| crystal | symmetry | system | theory | remark | result | observed |
|---|---|---|---|---|---|---|
| rhombohedral KTiSe2 (potassium titanium selenide) | R3m, #160 | (0001) biaxial strain, ε = -3% | DFT (PBEsol) | - | V/N 22.1 Å^3/atom | - |
| tetragonal SrCuMnAs2 (strontium copper manganese arsenide) | I-4m2, #119 | - | r2SCAN meta-GGA | - | ΔEf -0.77 eV per atom | - |
| CuSnO2 | P4mm | at 2 GPa | PBE+D3(BJ) | - | cell length a 3.849 Å; calculated density 6.264 g/cm^3; average nearest-neighbor distance 2.029 Å | - |
| W | - | - | DFT (PBE) | - | C44 143.2 GPa; Poisson's ratio (Voigt–Reuss–Hill average) 0.290; longitudinal wave velocity of the polycrystalline aggregate 5.162 km s⁻¹; isotropic aggregate VS 2.807 km s⁻¹; elastic-constant Debye temperature TD 368.7 K | C44 = 160.7 GPa (single crystal, 300 K, adiabatic), Poisson's ratio = 0.28 (polycrystal, 295 K), longitudinal speed of sound = 5.18 km/s (ultrasonic), transverse speed of sound = 2.89 km/s (polycrystal, 295 K), Debye temperature = 383 K (calorimetric, low-temperature limit) |
| orthorhombic Fe2AlB2 (iron aluminum boride) | Cmmm, #65 | (001) biaxial strain, ε = +1.6% | revPBE | - | theoretical band gap Eg 0.00 eV | unstrained Fe2AlB2 (Cmmm): band gap = 0 eV (metallic, no gap) |
| trigonal Y2Ge2O5 | P-3m1, #164 | - | rev-vdW-DF2 | - | calculated density 5.042 g/cm^3; average nearest-neighbor distance 2.295 Å; cell length a 3.471 Å; unit cell dimension c 12.72 Å; Y-site bond length averaged over the 3 nearest neighbours 2.145 Å | - |
| IrRh2 | P-3m1 | - | PW91 | - | electronic DOS in a window of about ±0.2 eV centered on the Fermi energy 1.230 states/eV per atom | - |
| O3-NaCoO2 | - | uniaxially strained by -1.5% along [0001] | DFT (PBE) | - | theoretical Eg^dir 1.157 eV | - |
| LaGa3 | Pm-3m | - | r2SCAN meta-GGA | - | Poisson's ratio (Voigt–Reuss–Hill average) 0.254; longitudinal wave velocity of the polycrystalline aggregate 4.099 km s⁻¹; isotropic aggregate VS 2.354 km s⁻¹; elastic-constant Debye temperature TD 277.9 K | - |
| NbSSe | P-6m2 | P-6m2 order with 30% unlike pairs | DFT (PBEsol) | doubtful | electronic DOS in a window of about ±0.4 eV centered on the Fermi energy 0.706 states/eV per atom | - |
| orthorhombic IrCo5 intermetallic | Amm2, #38 | external pressure of 1.5 GPa | SevenNet-0 (machine-learned potential) | - | V/N 11.3 Å^3/atom | - |
| tetragonal LiH2N | - | external pressure of 2 GPa | DFT (PBEsol) | - | V/N 7.2 Å^3/atom | LiH2N (I-4) at ambient pressure: volume = 8.13 Å³/atom (diffraction) |
| C | - | two-dimensional crystal, -1% in-plane uniaxial strain perpendicular to the shortest lattice vector | GFN1-xTB (tight binding) | - | energy difference ΔE with respect to the unstrained lattice 2.863 meV/atom; uniaxial stress (tension positive) -3.522 N/m | - |
| tetragonal ordered Ba0.25Sr0.25Ca0.5TiO3 | I4/mmm, #139 | - | r2SCAN meta-GGA | - | V/N 11.9 Å^3/atom | - |
| ordered W0.5Mo0.5Te2 | - | two-dimensional crystal, ε_biax = +2.4% in plane | r2SCAN meta-GGA | without LO-TO splitting | maximum zone-center phonon frequency (no LO-TO splitting) 277 cm⁻¹ | - |
| rhombohedral ordered Al0.5In0.5N | R-3m, #166 | - | DFT (PBEsol) | - | V/N 10.4 Å^3/atom | - |
| TiN (titanium nitride) | - | - | DFT (PBEsol) | - | electronic DOS in a window of about ±0.2 eV centered on the Fermi energy 0.403 states/eV per atom; avg. Fermi velocity vF 7.327 10⁵ m/s | - |
| trigonal Sr3SiSe | P3m1, #156 | - | HSE06@PBE | - | theoretical Eg^dir 1.264 eV | - |
| K2NiF4-type Ba2RuO4 | - | - | DFT (PBE) | - | electronic DOS in a window of about ±0.2 eV centered on the Fermi energy 0.572 states/eV per atom | - |
| monoclinic ordered Ge1.5Si1.5N4 | Pm, #6 | - | r2SCAN meta-GGA | - | V/N 11.4 Å^3/atom | - |
| Sc2Ga2Al3N7 | Cm | - | DFT (PBEsol) | - | V/N 9.5 Å^3/atom | - |
| rhombohedral ScCdInO4 (scandium cadmium indium oxide) | R3m, #160 | under biaxial strain of +2.4% in the (0001) plane, other dimensions fixed | AM05 | - | energy difference ΔE with respect to the unstrained lattice 15.87 meV/atom; average in-plane stress (σxx + σyy)/2 (tensile > 0) 7.119 GPa | - |
| tetragonal ordered Sc0.8Al0.2N | I4/mmm, #139 | external pressure of 2.5 GPa | DFT (PBE) | - | lowest Γ-point phonon frequency excluding acoustic modes (imaginary reported as negative) -54.81 cm⁻¹ | - |
| orthorhombic CdIn2Te4 (cadmium indium telluride) | Ama2, #40 | - | DFT-LDA | doubtful: it includes the strain energy of another functional's geometry | ΔEf -0.27 eV per atom | - |